DFT results

ordered Ba0.75Sr0.25 [P4/mmm, no. 123]
functional: HSE06
mean Fermi velocity: 2.807 10⁵ m/s

Sr2GeO4 [I4/mmm]
functional: MVS
theoretical band gap: 3.95 eV

ordered CdS0.5Te0.5 [P-4m2, no. 115]
functional: B3LYP
theoretical smallest direct gap: 1.572 eV

ordered Na0.5Li0.5CoO2 [R-3m, no. 166], 1:1 superlattice
functional: r²SCAN
mean electron mass: 1.36 m_e

ordered Sc1.5Ga0.5YN3 [P-6m2, no. 187]
functional: PET-MAD-S 1.6+D3(BJ) (machine-learned potential)
shear modulus (Hill average): 60.14 GPa
Young's modulus (Hill average): 158.3 GPa
Poisson's ratio (Hill average): 0.317

Zr3Ti3CoSe2 [P-62m]
functional: PBEsol
bulk modulus: 145 GPa

TaNb2N [C2/m, no. 12]
functional: PBEsol
transverse speed of sound in a polycrystal: 2.916 km/s
elastic Debye temperature: 398.6 K

Co7Ge [Fm-3m, no. 225]
functional: RPA@PBEsol
remark: doubtful: it includes the strain energy of another functional's geometry
energy of formation: -0.04 eV/atom

Y2SbO2 [I4/mmm]
functional: PBEsol
remark: without LO-TO splitting
top optical phonon: 545 cm-1

zinc telluride (ZnTe) [P3m1, no. 156]
functional: PET-OMAD-S (machine-learned potential)
volume: 28.0 Å³/atom
lab value: ZnTe (F-43m): volume = 28.22 Å³/atom (diffraction)

HfNbN2 [P-3m1, no. 164], 2:2 superlattice
functional: rVV10
volume: 11.6 Å³/atom

MoNi [P4/nmm, no. 129]
functional: r²SCAN
energy of formation: 0.12 eV/atom